First-principles data

r2SCAN, of the electrons alone, at long wavelengths predicts that Li3OBr antiperovskite has a real part of the refractive index of 1.831 and a birefringence of 0.000.

r2SCAN, of the electrons alone, at long wavelengths predicts that Na3Ga3S4 (C2/m) has a real part of the refractive index of 2.377 and a birefringence of 0.501.

r2SCAN, of the electrons alone predicts that tetragonal LaBi2O4Br (P4/mmm, No. 123) has a real part of the refractive index of 2.338 and a birefringence of 0.209.

r2SCAN, of the electrons alone, at long wavelengths predicts that rhombohedral Lu6WO12 (R-3, No. 148) has a real part of the refractive index of 2.096 and a birefringence of 0.045.

r2SCAN, of the electrons alone, at long wavelengths predicts that tetragonal ordered K0.6Na0.4F (I4/mmm, No. 139) has a real part of the refractive index of 1.379 and a birefringence of 0.003.

r2SCAN, of the electrons alone, at long wavelengths gives tetragonal KInO2 (I-42d, No. 122) a real part of the refractive index of 1.824 and a birefringence of 0.022.

HSE06, of the electrons alone, at long wavelengths predicts that Nd2Ti2O5S2 (I4/mmm) has a real part of the refractive index of 2.375 and a birefringence of 0.005.

r2SCAN, of the electrons alone, at long wavelengths gives tetragonal Nd2Ti2O7 (I4/mmm, No. 139) a real part of the refractive index of 2.248 and a birefringence of 0.011.

r2SCAN, of the electrons alone, at long wavelengths predicts that PbHg(SCN)4 (I222) has a real part of the refractive index of 2.025 and a birefringence of 0.499.

r2SCAN, of the electrons alone predicts that layered perovskite La2Ag2Ti3O10 has a real part of the refractive index of 2.362 and a birefringence of 0.010.

r2SCAN, of the electrons alone, at long wavelengths predicts that trigonal CaMgZnN2 (P-3m1, No. 164) has a real part of the refractive index of 2.449 and a birefringence of 0.041.

r2SCAN, of the electrons alone predicts that rhombohedral Ba4Ti3GeO12 (R3m, No. 160) has a real part of the refractive index of 2.304 and a birefringence of 0.038.

r2SCAN, of the electrons alone, at long wavelengths predicts that orthorhombic PaO2(IO3) (Pmn2_1, No. 31) has a real part of the refractive index of 1.982 and a birefringence of 0.301.

r2SCAN, of the electrons alone, at long wavelengths gives NaAsF6 (I4/m) a real part of the refractive index of 1.317 and a birefringence of 0.002.

PBEsol, of the electrons alone, at long wavelengths predicts that trigonal CaAl2C2 (P-3m1, No. 164) has a real part of the refractive index of 3.014 and a birefringence of 0.165.

r2SCAN, of the electrons alone, at long wavelengths predicts that trirutile ZnTa2O6 has a real part of the refractive index of 2.258 and a birefringence of 0.079.

r2SCAN, of the electrons alone, at long wavelengths gives orthorhombic Ca2Si a real part of the refractive index of 3.556 and a birefringence of 0.163. In the lab, Ca2Si (Pnma) shows a refractive index of 3.53 (film, transmission and reflection spectra).

r2SCAN, of the electrons alone, at long wavelengths predicts that iridarsenite (IrAs2) (P21/c) has a real part of the refractive index of 4.267 and a birefringence of 0.241.

r2SCAN, of the electrons alone, at long wavelengths predicts that tetragonal ScTiTaO6 (P4_2nm, No. 102) has a real part of the refractive index of 2.348 and a birefringence of 0.131.

PBEsol, of the electrons alone gives rhombohedral KScTe2 (R-3m, No. 166) a real part of the refractive index of 2.922 and a birefringence of 0.761.

r2SCAN, of the electrons alone, at long wavelengths gives orthorhombic Li2MgBr4 (Pmn2_1, No. 31) a real part of the refractive index of 1.633 and a birefringence of 0.011.

r2SCAN, of the electrons alone, at long wavelengths predicts that Na2SiO3 (Cmc21) has a real part of the refractive index of 1.526 and a birefringence of 0.014. In the lab, Na2SiO3 (Cmc21) shows a refractive index of 1.52 (orthorhombic, single listed value).

r2SCAN, of the electrons alone, at long wavelengths gives HfTiO4 (I-4m2) a real part of the refractive index of 2.223 and a birefringence of 0.122. Experiment gives HfTiO4 (orthorhombic, Pbcn) a refractive index of 2.08 (film, at 550 nm, as deposited, XPS Hf:Ti 0.48:0.52).

r2SCAN, of the electrons alone gives orthorhombic ordered Cs0.5Na0.5AuTe (Ibam, No. 72) a real part of the refractive index of 2.401.

r2SCAN, of the electrons alone predicts that monoclinic BeCN2 (Pc, No. 7) has a real part of the refractive index of 2.065 and a birefringence of 0.688.

r2SCAN, of the electrons alone predicts that rhombohedral AgTaO3 (R-3c, No. 167) has a real part of the refractive index of 2.432 and a birefringence of 0.007.

r2SCAN, of the electrons alone, at long wavelengths predicts that triclinic Nb2BP2O10(PO4) (P1, No. 1) has a real part of the refractive index of 1.703 and a birefringence of 0.063.

r2SCAN, of the electrons alone, at long wavelengths gives orthorhombic UTiNb2O10 (Fddd, No. 70) a real part of the refractive index of 2.235 and a birefringence of 0.192.

r2SCAN, of the electrons alone, at long wavelengths predicts that Tl2CaF4 (I4/mmm) has a real part of the refractive index of 1.814 and a birefringence of 0.054.

r2SCAN, of the electrons alone, at long wavelengths predicts that Sc2Cr3O12 (R-3) has a real part of the refractive index of 1.859 and a birefringence of 0.060.

r2SCAN, of the electrons alone, at long wavelengths gives K2Pb2Si2O7 (P-3m1) a real part of the refractive index of 1.838 and a birefringence of 0.176. When K2Pb2Si2O7 (phase not stated) is measured, the refractive index is 1.93 (at 589 nm, middle principal value).

r2SCAN, of the electrons alone, at long wavelengths predicts that orthorhombic PbLaLuS4 (Pnma, No. 62) has a real part of the refractive index of 2.699 and a birefringence of 0.072.